{"formula": "MgZnCl4", "sg": "C2/m", "case": "sheet, 2 layers", "xc": "HSE06@PBE", "ionization potential [eV]": 8.94}
{"formula": "ZrSnS₄", "sg": "P2/m", "case": "freestanding sheet, 4-layer", "xc": "PBE+D3(BJ)", "ionization potential [eV]": 6.46}
{"formula": "γ-indium monoselenide", "case": "freestanding sheet, 2-layer", "xc": "PBE+D3(BJ)", "ionization potential [eV]": 5.64}
{"formula": "B4 magnesium oxide(112̄0)", "case": "6.6 Å thick", "xc": "HSE06@PBE", "ionization potential [eV]": 6.99, "measured": "MgO (Fm-3m): ionisation energy = 9.1 eV (UPS)"}
{"formula": "mercury telluride(101̄0)", "sg": "P3₂21", "case": "15.1 Å thick", "xc": "DFT-PBE", "ionization potential [eV]": 5.16, "measured": "HgTe (F-43m): ionisation energy = 5.5 eV (photoelectric threshold)"}
{"formula": "orthorhombic silver indium sulfide(010)", "case": "12.3 Å thick", "xc": "SCAN", "ionization potential [eV]": 6.05}
{"formula": "FePdAs2Se2", "sg": "P21", "case": "(100) surface, 5.8 Å film", "xc": "DFT-PBEsol", "remark": "doubtful", "ionization potential [eV]": 4.63}
{"formula": "KCuS₂(100)", "sg": "Cmcm", "case": "13.5 Å thick", "xc": "PBEsol+D3(BJ)", "ionization potential [eV]": 4.55}
{"formula": "Hf₂ZrS₄Te₂", "sg": "C2/m", "case": "freestanding sheet, 2-layer", "xc": "optB88-vdW", "ionization potential [eV]": 5.70}
{"formula": "Sn3S3TeSe2", "case": "sheet", "xc": "PBE+D3(BJ)", "remark": "doubtful", "ionization potential [eV]": 6.12}
{"formula": "CsCNO(010)", "sg": "Pnma", "case": "9.6 Å thick", "xc": "DFT-PBE", "ionization potential [eV]": 5.50}
{"formula": "iridium(III) selenide(010)", "sg": "Pbcn", "case": "12.6 Å thick", "xc": "DFT-PBE", "ionization potential [eV]": 5.04}
{"formula": "thortveitite-type Mg2As2O7", "sg": "C2/m", "case": "(110) surface, 10.3 Å film", "xc": "DFT-PBE", "remark": "doubtful: the cells may differ in a second way, such as a distortion that only some of them made, so their differences needn't come from the stated change", "ionization potential [eV]": 7.64}
{"formula": "Ge2Bi2InGaSe8", "case": "sheet", "xc": "DFT-r2SCAN", "remark": "doubtful", "ionization potential [eV]": 5.59}
{"formula": "zinc tungstate", "case": "slab model of the (001) surface, thickness ≈ 7 Å", "xc": "DFT-HSE06", "ionization potential [eV]": 8.75}
{"formula": "SnPtS₄", "sg": "C2/m", "case": "freestanding sheet, 2-layer", "xc": "r²SCAN+D3(BJ)", "ionization potential [eV]": 6.32}
{"formula": "WMoTe4", "case": "sheet", "xc": "DFT-HSE06", "ionization potential [eV]": 5.10}
{"formula": "beta-lead(II) oxide", "case": "freestanding sheet, 4-layer", "xc": "DFT (LDA)", "ionization potential [eV]": 5.00}
{"formula": "alpha-Mg3Bi2", "sg": "P-3m1", "case": "(11-20) surface, 9.4 Å film", "xc": "DFT-PBE", "ionization potential [eV]": 4.10}
{"formula": "α-PbO2-type tin dioxide(100)", "case": "7.1 Å thick", "xc": "DFT-r2SCAN", "ionization potential [eV]": 8.30, "measured": "SnO2 (P42/mnm): ionisation energy = 7.9 eV"}
{"formula": "ordered In₀.₅Ga₀.₅Sb(100)", "sg": "Pmn2₁", "case": "6.7 Å thick", "xc": "HSE06+D3(BJ)", "ionization potential [eV]": 5.27}
{"formula": "rock-salt lead telluride(001)", "sg": "Fm3̄m", "case": "19.3 Å thick", "xc": "rev-vdW-DF2", "ionization potential [eV]": 4.76, "measured": "PbTe (Fm-3m): ionisation energy = 5 eV (photoemission threshold)"}
{"formula": "In₅GaTe₆", "case": "freestanding sheet", "xc": "AM05", "ionization potential [eV]": 5.25}
{"formula": "Ga3AsSb2", "sg": "P3m1", "case": "(11-20) surface, 4.3 Å film", "xc": "DFT-PBE", "ionization potential [eV]": 4.98}
{"formula": "vacancy-ordered double perovskite cesium tellurium iodide(111)", "case": "6.7 Å thick", "xc": "DFT-r2SCAN", "ionization potential [eV]": 6.01}
{"formula": "rhombohedral tungsten disulfide", "case": "freestanding sheet, 1L nanosheet", "xc": "PBE+D3(BJ)", "ionization potential [eV]": 5.69, "measured": "WS2 (R3m): ionisation energy = 5.74 eV (film, 1 layer)"}
{"formula": "cubic boron phosphide(110)", "case": "14.4 Å thick", "xc": "DFT-PBE", "ionization potential [eV]": 5.49}
{"formula": "Pb₂SnSe₃(100)", "sg": "Immm", "case": "4.3 Å thick", "xc": "DFT-HSE06", "ionization potential [eV]": 5.10}
{"formula": "gallium(III) telluride(010)", "sg": "Cc", "case": "14.2 Å thick", "xc": "HSE06@PBE", "ionization potential [eV]": 5.15}
{"formula": "ordered Mg₀.₈Zn₀.₂O(001)", "sg": "Immm", "case": "14.8 Å thick", "xc": "PBEsol+D3(BJ)", "ionization potential [eV]": 4.30}
{"formula": "alumina(0001)", "sg": "P3₁21", "case": "11.0 Å thick", "xc": "HSE06@PBE", "ionization potential [eV]": 8.36}
{"formula": "monoclinic silver carbonate(001)", "case": "14.8 Å thick", "xc": "DFT-PBEsol", "ionization potential [eV]": 6.17}